{"compound": "α-germanium monotelluride", "experimental value": "band gap = 0.6 eV (distorted rock salt)", "method": "GW (G0W0 from PBE)", "calculated VBM–CBM gap [eV]": 0.68}